DFT results

Formula	Symmetry	Theory	Result	experimental value
HfBaAs$_2$O$_8$	C2/m	DFT-PBEsol	polycrystalline shear modulus in the Voigt-Reuss-Hill approximation 32.86 GPa; VRH Young's modulus 81.57 GPa; ν$_H$ 0.241; polycrystalline P-wave velocity 4.300 km/s; speed of sound (shear waves, polycrystal) 2.512 km/s	-
CaNi$_2$B$_2$ (calcium nickel boride)	C2/c	MACE-MPA-0 (machine-learned potential)	polycrystalline shear modulus in the Voigt-Reuss-Hill approximation 53.17 GPa; VRH Young's modulus 138.6 GPa; ν$_H$ 0.303; polycrystalline P-wave velocity 6.224 km/s; speed of sound (shear waves, polycrystal) 3.309 km/s; elastic-constant Debye temperature T$_D$ 477.6 K	-
TaNb$_5$N$_6$ (tantalum niobium nitride)	P$\bar{6}$	hybrid DFT (HSE06)	polycrystalline shear modulus in the Voigt-Reuss-Hill approximation 197.5 GPa; VRH Young's modulus 491.7 GPa; highest Γ-point phonon frequency of the simulation cell 694.0 cm^-1; ΔE$_{mix}$ vs. P$\bar{6}$2m TaN and P$\bar{6}$2m NbN -3.486 meV per atom; ν$_H$ 0.245; polycrystalline P-wave velocity 8.070 km/s	-
Ag$_2$SbS$_3$	Imm2	MACE-MPA-0 (machine-learned potential)	polycrystalline shear modulus in the Voigt-Reuss-Hill approximation 10.74 GPa; VRH Young's modulus 29.33 GPa; ν$_H$ 0.365; polycrystalline P-wave velocity 3.226 km/s; speed of sound (shear waves, polycrystal) 1.487 km/s; elastic-constant Debye temperature T$_D$ 171.2 K	-
ZrNbMo	Imma	SevenNet-0 (machine-learned potential)	polycrystalline shear modulus in the Voigt-Reuss-Hill approximation 24.28 GPa; VRH Young's modulus 69.43 GPa; ν$_H$ 0.430; polycrystalline P-wave velocity 4.988 km/s; speed of sound (shear waves, polycrystal) 1.749 km/s; elastic-constant Debye temperature T$_D$ 219.8 K	-
MgSO$_4$	Cmcm	DFT (r2SCAN)	polycrystalline shear modulus in the Voigt-Reuss-Hill approximation 58.13 GPa; VRH Young's modulus 140.3 GPa; ν$_H$ 0.207; polycrystalline P-wave velocity 7.177 km/s; speed of sound (shear waves, polycrystal) 4.362 km/s	-
SrCaSi	P42/mmc	SevenNet-0 (machine-learned potential)	polycrystalline shear modulus in the Voigt-Reuss-Hill approximation 12.28 GPa; VRH Young's modulus 32.81 GPa; elastic stiffness coefficient c$_{11}$ 50.09 GPa; elastic stiffness coefficient c$_{12}$ 31.19 GPa; elastic stiffness coefficient c$_{13}$ 18.89 GPa; elastic stiffness coefficient c$_{33}$ 62.06 GPa	-
Al$_2$ScCNO	R$\bar{3}$m	SevenNet-l3i5+D3(BJ) (machine-learned potential)	polycrystalline shear modulus in the Voigt-Reuss-Hill approximation 113.3 GPa; VRH Young's modulus 280.7 GPa; elastic stiffness coefficient c$_{11}$ 331.4 GPa; elastic stiffness coefficient c$_{12}$ 110.4 GPa; elastic stiffness coefficient c$_{13}$ 102.0 GPa; elastic stiffness coefficient c$_{33}$ 324.5 GPa	-
W$_3$Ta$_2$Mo$_7$ intermetallic	Immm	EAM (force field)	polycrystalline shear modulus in the Voigt-Reuss-Hill approximation 118.6 GPa; VRH Young's modulus 310.2 GPa; highest Γ-point phonon frequency of the simulation cell 251.5 cm^-1; ΔE$_{mix}$ vs. Fm$\bar{3}$m WMo$_3$ and Fm$\bar{3}$m WTa$_3$ -34.61 meV per atom; ν$_H$ 0.308; polycrystalline P-wave velocity 5.599 km/s	-
BaSrLa4Zn2O10	I422	SevenNet-l3i5 (machine-learned potential)	polycrystalline shear modulus in the Voigt-Reuss-Hill approximation 51.11 GPa; VRH Young's modulus 131.6 GPa; highest Γ-point phonon frequency of the simulation cell 606.5 cm^-1; ΔE$_{mix}$ vs. I4/mcm BaLa$_2$ZnO$_5$ and I4/mcm SrLa$_2$ZnO$_5$ 0.201 meV per atom; ν$_H$ 0.287; polycrystalline P-wave velocity 5.171 km/s	-
ZnCdI$_3$Br	P1	MACE-MPA-0+D3(BJ) (machine-learned potential)	polycrystalline shear modulus in the Voigt-Reuss-Hill approximation 3.45 GPa; VRH Young's modulus 9.00 GPa; ν$_H$ 0.304	-
TiNbN$_2$ (titanium niobium nitride)	Pmm2	PET-MAD-S 1.6 (machine-learned potential)	polycrystalline shear modulus in the Voigt-Reuss-Hill approximation 213.8 GPa; VRH Young's modulus 502.5 GPa; ν$_H$ 0.175; polycrystalline P-wave velocity 8.911 km/s; speed of sound (shear waves, polycrystal) 5.593 km/s; elastic-constant Debye temperature T$_D$ 844.0 K	-
LaNiZnAl	R3m	PET-OMat-S (machine-learned potential)	polycrystalline shear modulus in the Voigt-Reuss-Hill approximation 28.76 GPa; VRH Young's modulus 76.04 GPa; elastic stiffness coefficient c$_{11}$ 125.8 GPa; elastic stiffness coefficient c$_{12}$ 61.68 GPa; elastic stiffness coefficient c$_{13}$ 50.28 GPa; elastic stiffness coefficient c$_{33}$ 83.18 GPa	-
ZnMgCa$_2$Cs$_4$As$_4$	I$\bar{4}$2m	HISS	polycrystalline shear modulus in the Voigt-Reuss-Hill approximation 13.29 GPa; VRH Young's modulus 33.11 GPa; highest Γ-point phonon frequency of the simulation cell 270.6 cm^-1; ΔE$_{mix}$ vs. P$\bar{4}$m2 Cs$_2$CaMgAs$_2$ and P$\bar{4}$m2 Cs$_2$CaZnAs$_2$ 2.779 meV per atom; ν$_H$ 0.246; polycrystalline P-wave velocity 3.070 km/s	-
K$_2$YBiSe$_4$ (potassium yttrium bismuth selenide)	P2/m	DFT-PBEsol	polycrystalline shear modulus in the Voigt-Reuss-Hill approximation 22.62 GPa; VRH Young's modulus 56.47 GPa; highest Γ-point phonon frequency of the simulation cell 190.9 cm^-1; ν$_H$ 0.248; polycrystalline P-wave velocity 3.691 km/s; speed of sound (shear waves, polycrystal) 2.136 km/s	-
Sc6AsPS4	C2/m	PET-MAD-S 1.6 (machine-learned potential)	polycrystalline shear modulus in the Voigt-Reuss-Hill approximation 57.95 GPa; VRH Young's modulus 143.4 GPa; highest Γ-point phonon frequency of the simulation cell 333.7 cm^-1; ΔE$_{mix}$ vs. P$\bar{3}$m1 Sc$_3$AsS$_2$ and P$\bar{3}$m1 Sc$_3$PS$_2$ 0.765 meV per atom; ν$_H$ 0.237; polycrystalline P-wave velocity 6.654 km/s	-
BiNbO4	Cm	DFT-PBEsol	polycrystalline shear modulus in the Voigt-Reuss-Hill approximation 30.29 GPa; VRH Young's modulus 80.85 GPa; ν$_H$ 0.335; polycrystalline P-wave velocity 4.276 km/s; speed of sound (shear waves, polycrystal) 2.132 km/s	-
CuHg$_2$AlS$_4$ (copper mercury aluminum sulfide)	I$\bar{4}$	PET-OMAD-S (machine-learned potential)	polycrystalline shear modulus in the Voigt-Reuss-Hill approximation 21.92 GPa; VRH Young's modulus 59.60 GPa; elastic stiffness coefficient c$_{11}$ 89.03 GPa; elastic stiffness coefficient c$_{12}$ 63.20 GPa; elastic stiffness coefficient c$_{13}$ 61.93 GPa; elastic stiffness coefficient c$_{33}$ 84.62 GPa	-
Hf$_5$Al intermetallic	Cmmm	PET-MAD-S 1.6 (machine-learned potential)	polycrystalline shear modulus in the Voigt-Reuss-Hill approximation 45.49 GPa; VRH Young's modulus 117.3 GPa; ν$_H$ 0.290; polycrystalline P-wave velocity 3.560 km/s; speed of sound (shear waves, polycrystal) 1.937 km/s; elastic-constant Debye temperature T$_D$ 233.2 K	-
Al$_5$PAs$_2$Sb$_2$	R3m	PET-MAD-S 1.6 (machine-learned potential)	polycrystalline shear modulus in the Voigt-Reuss-Hill approximation 34.71 GPa; VRH Young's modulus 87.74 GPa; elastic stiffness coefficient c$_{11}$ 110.7 GPa; elastic stiffness coefficient c$_{12}$ 38.51 GPa; elastic stiffness coefficient c$_{13}$ 32.45 GPa; elastic stiffness coefficient c$_{33}$ 129.5 GPa	-
Zr$_3$NbGa$_2$N$_2$ (zirconium niobium gallium nitride)	P3m1	SevenNet-0 (machine-learned potential)	polycrystalline shear modulus in the Voigt-Reuss-Hill approximation 44.17 GPa; VRH Young's modulus 120.6 GPa; elastic stiffness coefficient c$_{11}$ 195.0 GPa; elastic stiffness coefficient c$_{12}$ 108.8 GPa; elastic stiffness coefficient c$_{13}$ 132.2 GPa; elastic stiffness coefficient c$_{33}$ 210.5 GPa	-
Al$_2$NP	P3m1	DFT-PBEsol	polycrystalline shear modulus in the Voigt-Reuss-Hill approximation 55.41 GPa; VRH Young's modulus 143.5 GPa; elastic stiffness coefficient c$_{11}$ 185.1 GPa; elastic stiffness coefficient c$_{12}$ 80.54 GPa; elastic stiffness coefficient c$_{13}$ 68.69 GPa; elastic stiffness coefficient c$_{33}$ 250.8 GPa	-
ScZr$_2$Zn$_6$ intermetallic	P6/mmm	PET-OMat-S (machine-learned potential)	polycrystalline shear modulus in the Voigt-Reuss-Hill approximation 55.42 GPa; VRH Young's modulus 138.7 GPa; elastic stiffness coefficient c$_{11}$ 190.7 GPa; elastic stiffness coefficient c$_{12}$ 54.54 GPa; elastic stiffness coefficient c$_{13}$ 57.19 GPa; elastic stiffness coefficient c$_{33}$ 130.7 GPa	-
ZrNbAl$_6$ intermetallic	Cmmm	MACE-MPA-0 (machine-learned potential)	polycrystalline shear modulus in the Voigt-Reuss-Hill approximation 104.1 GPa; VRH Young's modulus 247.2 GPa; ν$_H$ 0.188; polycrystalline P-wave velocity 7.821 km/s; speed of sound (shear waves, polycrystal) 4.850 km/s; elastic-constant Debye temperature T$_D$ 628.7 K	-
Ti$_4$CdAg intermetallic	P4/mmm	MACE-MPA-0 (machine-learned potential)	polycrystalline shear modulus in the Voigt-Reuss-Hill approximation 38.77 GPa; VRH Young's modulus 103.8 GPa; elastic stiffness coefficient c$_{11}$ 193.7 GPa; elastic stiffness coefficient c$_{12}$ 46.49 GPa; elastic stiffness coefficient c$_{13}$ 87.16 GPa; elastic stiffness coefficient c$_{33}$ 138.0 GPa	-
Co$_4$Ni$_5$PtCu$_2$ intermetallic	I4/mmm	PET-OMat-S (machine-learned potential)	polycrystalline shear modulus in the Voigt-Reuss-Hill approximation 88.67 GPa; VRH Young's modulus 229.0 GPa; highest Γ-point phonon frequency of the simulation cell 270.7 cm^-1; ΔE$_{mix}$ vs. P4/mmm Co$_2$Pt$_3$Cu and P4/mmm Co$_2$Ni$_3$Cu -3.297 meV per atom; ν$_H$ 0.291; polycrystalline P-wave velocity 5.403 km/s	-
Ga$_2$ZnSe$_2$S$_2$	C2	PET-OMat-S+D3(BJ) (machine-learned potential)	polycrystalline shear modulus in the Voigt-Reuss-Hill approximation 29.22 GPa; VRH Young's modulus 72.82 GPa; highest Γ-point phonon frequency of the simulation cell 335.1 cm^-1; ΔE$_{mix}$ vs. I$\bar{4}$2m ZnGa$_2$Se$_4$ and I$\bar{4}$2m ZnGa$_2$S$_4$ 4.082 meV per atom; ν$_H$ 0.246; polycrystalline P-wave velocity 4.340 km/s	-
Zn$_2$Mg$_2$S$_3$Te	Amm2	MACE-MPA-0 (machine-learned potential)	polycrystalline shear modulus in the Voigt-Reuss-Hill approximation 18.64 GPa; VRH Young's modulus 49.81 GPa; ν$_H$ 0.336; polycrystalline P-wave velocity 4.662 km/s; speed of sound (shear waves, polycrystal) 2.315 km/s; elastic-constant Debye temperature T$_D$ 267.9 K	-
La$_2$YLuO$_6$ (lanthanum yttrium lutetium oxide)	P2$_1$/c	DFT-PBEsol	polycrystalline shear modulus in the Voigt-Reuss-Hill approximation 67.41 GPa; VRH Young's modulus 175.8 GPa; ν$_H$ 0.304; polycrystalline P-wave velocity 5.753 km/s; speed of sound (shear waves, polycrystal) 3.055 km/s	-
Hg$_4$ZnBeTeSe$_5$	Cm	DFT-PBEsol	polycrystalline shear modulus in the Voigt-Reuss-Hill approximation 18.77 GPa; VRH Young's modulus 50.46 GPa; highest Γ-point phonon frequency of the simulation cell 444.2 cm^-1; ΔE$_{mix}$ vs. Cm Be$_2$Hg$_4$TeSe$_5$ and Cm Zn$_2$Hg$_4$TeSe$_5$ 8.049 meV per atom; ν$_H$ 0.344; polycrystalline P-wave velocity 3.266 km/s	-
PbSe (lead selenide)	P6$_3$/mmc	PET-OMAD-S (machine-learned potential)	polycrystalline shear modulus in the Voigt-Reuss-Hill approximation 20.66 GPa; VRH Young's modulus 53.87 GPa; elastic stiffness coefficient c$_{11}$ 58.27 GPa; elastic stiffness coefficient c$_{12}$ 33.80 GPa; elastic stiffness coefficient c$_{13}$ 37.71 GPa; elastic stiffness coefficient c$_{33}$ 85.80 GPa	PbSe (Fm-3m): shear modulus = 26.2 GPa (isotropic average of measured elastic constants), Young's modulus = 64.3 GPa (polycrystal, PECS sintered, resonant ultrasound spectroscopy)
NbMoCo$_2$ intermetallic	Cmmm	MACE-MPA-0 (machine-learned potential)	polycrystalline shear modulus in the Voigt-Reuss-Hill approximation 78.38 GPa; VRH Young's modulus 211.2 GPa; ν$_H$ 0.347; polycrystalline P-wave velocity 5.988 km/s; speed of sound (shear waves, polycrystal) 2.899 km/s; elastic-constant Debye temperature T$_D$ 405.8 K	-